Calculated properties

| compound | space group | system | method | remark | result | experimental value |
|---|---|---|---|---|---|---|
| rhombohedral Na2PNbS6 | R3, #146 | - | HSE06@PBE | - | calculated band gap Eg 1.37 eV | - |
| VPt2Se6 | C2/m | sheet, 2 layers | PBE | doubtful: the cells may differ in a second way, such as a distortion that only some of them made, so their differences needn't come from the stated change | CBM depth below vacuum 4.81 eV | - |
| triclinic SnSSe | P1, #1 | Ga(Sn) (next to 5 S and 1 Se), site fraction 1/8 | r²SCAN+rVV10 | doubtful: it includes the strain energy of another functional's geometry | substitution energy E_sub 0.94 eV | - |
| trigonal ordered Ge0.25Si0.75C | P3m1, #156 | - | PBEsol | - | lattice parameter a 3.123 Å; length of lattice vector c 10.22 Å | - |
| tetragonal ordered Sr2Hf0.5Ti0.5NbO6 | I4/mmm, #139 | - | PBEsol | doubtful: the cell and its end members may not have kept one structure | mixing energy relative to Sr2TiNbO6 and Sr2HfNbO6 in the P4/mmm structure -0.802 meV per atom | - |
| orthorhombic platinum monogermanide | - | (010)-oriented surface, slab thickness = 3.7 Å | MACE-MPA-0 (machine-learned potential) | - | surface energy per unit area 0.69 J/m2 | - |
| InCu3O2 | R-3m | - | PBE+D3 | doubtful: it includes the strain energy of another functional's geometry | heat of formation -0.41 eV atom⁻¹ | - |
| β-InSe | P63/mmc | sheet, 2 layers | HSEsol | - | calculated minimum direct band gap 1.828 eV | InSe (P63/mmc): band gap = 1.34 eV (as the energy of the lowest free exciton, at 17 K, by optical absorption, on a single crystal) |
| cubic MnV | Pm-3m, #221 | (110)-oriented surface, slab thickness = 6.0 Å | LDA (VWN) | doubtful: it includes the strain energy of another functional's geometry | surface energy per unit area 3.66 J/m2 | - |
| BiSbTe2Se | R3m | sheet, 2 layers | HSE06@PBE | - | calculated minimum direct band gap 0.741 eV | - |
| h-Al2Ti | - | - | PBE | - | lattice parameter a 3.931 Å; unit cell dimension b 12.15 Å; length of lattice vector c 4.007 Å; crystallographic density Dx 3.535 g cm⁻³; mean distance to the closest neighbouring atom 2.731 Å; shortest interatomic distance d_min 2.716 Å | a = 3.959, b = 12.094 Å (diffraction, on the paper's own axes); Al2Ti (I41/amd): density = 3.512 g/cm³ (X-ray density) |
| fluorite-type CuAl2 | - | (110)-oriented surface, slab thickness = 6.1 Å | LDA | - | average DOS within approximately ±0.2 eV of the Fermi level 0.440 states/eV per atom | - |